With PBE+D3(BJ), we obtain for the (11-20) facet of GeSiCSn (space group P3m1) (3.7 Å thick) (remark: doubtful: it includes the strain energy of another functional's geometry) a specific surface energy of 0.96 J/m^2.
Experiment gives GaTe0.5Se0.5 (alloy, monoclinic, C2/m) a band gap of 1.8 eV (nanostructure, photoluminescence). With PBEsol+D3, we obtain for a sheet of Ga2TeSe (space group R3m) (1 layer) a calculated minimum direct band gap of 1.288 eV.